Simulation summary

| crystal | symmetry | system | experiment | functional | remark | result |
|---|---|---|---|---|---|---|
| InIrY4 | F-43m | - | - | MS-B86bl | - | DOS near EF (about ±0.4 eV) 0.824 states/eV per atom |
| FH4K5 | Immm | - | - | MGGAC | - | electron band mass 0.67 m_0 |
| titanium trisulfide (TiS3) | P2_1/m | iridium substituting for sulfur (IrS) (site 2 of 3), sublattice concentration 1/24 | undoped TiS3 (P21/m): band gap = 1.07 eV (optical absorption) | HSEsol | doubtful | theoretical maximum bandgap in the neighbourhood of the Fermi energy 0.793 eV |
| Ba2Cu2NbNdO8 | P4/mmm | potassium substituting for barium (KBa), sublattice concentration 1/4 | - | SOGGA | - | DOS near EF (about ±0.4 eV) 0.564 states/eV per atom; spin polarisation near the Fermi level 66.66 %; net spin magnetisation per cell 4.608 μB; max. atomic spin moment ms 2.539 μB |